Calculated properties

| formula | space group | case | experiment | functional | volume [Å³/atom] |
|---|---|---|---|---|---|
| Hg3Zn5S7Se | P3m1 | - | - | PBEsol | 21.8 |
| CaPdPtGe2 | I-4m2 | - | - | PET-OMAD-S (machine-learned potential) | 18.4 |
| AlAuSiSe4 | I-4, tetragonal | - | - | r2SCAN | 24.2 |
| Ca2Li2Br5Cl | P1, triclinic | - | - | PBEsol | 26.2 |
| 1T-palladium disulfide | P-3m1, trigonal | - | PdS2 (Pbca): volume 18.99 Å³/atom (diffraction) | r2SCAN+D3(BJ) | 17.4 |
| beryllium oxide (BeO) | F-43m, cubic | at 4 GPa | BeO (P63mc) at ambient pressure: volume 6.90 Å³/atom (diffraction) | r2SCAN+D3(BJ) | 6.8 |
| Nb2TaN3 | Cm, monoclinic | - | - | PBEsol | 10.6 |
| AlRu5 | P-6m2, hexagonal | - | - | rev-vdW-DF2 | 13.6 |
| CuInTe2 | I-42d | -1% biaxial strain in the (110) plane | unstrained CuInTe2 (I-42d): volume 29.33 Å³/atom (diffraction) | HSE06 | 30.2 |
| BiIn3Ba | Fmm2, orthorhombic | - | - | r2SCAN | 33.1 |
| CuLaO2 | P63/mmc, hexagonal | - | CuLaO2 (R-3m): volume 18.10 Å³/atom (diffraction) | WC | 17.8 |
| ordered Hf0.5Ti0.5Ni3 | Cmmm, orthorhombic | - | - | LDA | 11.6 |
| GaYH6 | R-3m, rhombohedral | (0001)-plane biaxial strain: +2% | - | PET-OMAD-S (machine-learned potential) | 8.2 |
| Ga2AlGe | P4/mmm, tetragonal | - | - | MS-B86bl | 17.7 |
| ordered CaTe0.2Se0.8 | Immm, orthorhombic | - | - | r2SCAN | 27.4 |
| GaAuYLi | F-43m, cubic | - | - | rSCAN | 19.6 |